First-principles data

* Pt2PdSe6 in P-31m: r2SCAN+D3(BJ) volume 20.3 Å³ per atom
* calcium lead telluride (CaPb2Te3) in #71: HSE volume 34.1 Å³ per atom
* delta-lithium aluminium oxide: rigid-ion Morse (force field) volume 7.8 Å³ per atom [experiment: LiAlO2 (P41212): volume 10.52 Å³/atom (diffraction)]
* Ru3CoRh2Al6 intermetallic in #65: PET-OMat-S (machine-learned potential) volume 13.3 Å³ per atom
* CdZn2S3 in R3m: HSE volume 21.7 Å³ per atom
* MgZnSiO4 in Imma: GGA-PBEsol volume 9.9 Å³ per atom
* Ta12FeOsRu2 intermetallic in #8: MACE-MPA-0 (machine-learned potential) volume 16.8 Å³ per atom
* tantalum niobium boride (TaNb2B4) in #71: PET-OMat-S (machine-learned potential) volume 10.5 Å³ per atom
* NbMo4WCN5 in Pm: GGA-PBEsol volume 10.1 Å³ per atom
* hafnium phosphide (Hf4P5) in #87: r²SCAN volume 19.5 Å³ per atom
* Ru2PtNiSi4 in Amm2: PET-OMat-S (machine-learned potential) volume 13.3 Å³ per atom
* HfZrCuSi4 in Cmcm: r²SCAN volume 15.8 Å³ per atom
* Hg2SO4 in P2/c: r2SCAN+D3(BJ) volume 16.6 Å³ per atom [experiment: volume 16.61 Å³/atom (diffraction)]
* Sc2NiPtCu2Sn2 in P-4m2: LAK volume 16.9 Å³ per atom
* Ba2YOsO6 in Fm-3m: r²SCAN (remark: not the ground state) volume 14.7 Å³ per atom
* lanthanum platinum germanide (La3Pt3Ge) in #2: GGA-PBEsol (remark: doubtful: it relaxed to a cell whose proportions differ from the given one's by over 8%) volume 23.1 Å³ per atom